DFT results

In the lab, RuSi (P213) shows a band gap of 0.26 eV (electrical transport). N12-SX gives FeSi-type RuSi (P213) a computed minimum direct band gap of 0.938 eV.

GGA-PBEsol gives C3Sc4 (I-43d) (-0.8% isotropic strain within the (110) plane) (remark: doubtful: the gap is so narrow that the bands may be crossed or inverted) a computed minimum direct band gap of 0.126 eV.

HSE06+D3(BJ) gives BrI3Mg4Se2 (Cm) a computed minimum direct band gap of 3.423 eV and a hole effective mass (harmonic mean over directions) of 0.532 m_0.

HSE06 hybrid DFT gives LaMoN3 (P21/m) (-2% biaxial strain in the (001) plane) a computed minimum direct band gap of 2.287 eV.

HSE12 gives C2F2O4Xe (C2/m) (-1.5% isotropic strain within the (100) plane) a computed minimum direct band gap of 5.399 eV.

r²SCAN+D3(BJ) gives ClGeH3 (Cmc21) (-2% isotropic strain within the (001) plane) a computed minimum direct band gap of 5.288 eV.

GGA-PBEsol predicts that Ag5F4I (I4/m) (+1.5% isotropic strain within the (001) plane) (remark: doubtful: the gap is so narrow that the bands may be crossed or inverted) has a computed minimum direct band gap of 0.629 eV.

HSE06 hybrid DFT predicts that AlGa4In3N8 (Pm) has a computed minimum direct band gap of 1.927 eV and a 50th-percentile optical transition energy of 8.013 eV.

DD-r²SCANH gives MnRh2S4 (Fd-3m) a computed minimum direct band gap of 1.311 eV and a maximum local spin moment of 4.276 Bohr magnetons.

GGA-PBEsol gives Br2Cl4Cs2Te (I4/mmm) a computed minimum direct band gap of 2.522 eV.

PBE0-1/3 predicts that C2N2Te (Cmce) (pressurized to 3 GPa) has a computed minimum direct band gap of 5.365 eV.

TASK gives wurtzstannite Cu2S4SnZn (+2.4% isotropic strain within the (010) plane) a computed minimum direct band gap of 0.787 eV.

PBEsol+SOC gives Ba2Sr2SiGe (P-4m2) (remark: doubtful: the gap is so narrow that the bands may be crossed or inverted) a computed minimum direct band gap of 0.056 eV.

GGA-PBEsol predicts that a sheet of Cd2SSe has a computed minimum direct band gap of 1.773 eV.

In the lab, SZn (P63mc) shows a band gap of 3.91 eV (2H, 2 K, gap at Gamma). HISS predicts that wurtzite SZn (P63mc) has a computed minimum direct band gap of 3.992 eV and an energy difference ΔE with respect to the P3m1 phase of 2.86 meV per atom.

Measurements on unstrained MgSe (zincblende, F-43m) find a band gap of 4.0 eV. HSE06 hybrid DFT gives zincblende MgSe (-3% isotropic strain within the (001) plane) a computed minimum direct band gap of 3.646 eV, a 50th-percentile optical transition energy of 7.451 eV, a strain energy per atom of 7.778 meV per atom and a ⟨σ_∥⟩ (tension positive) of -1.635 GPa.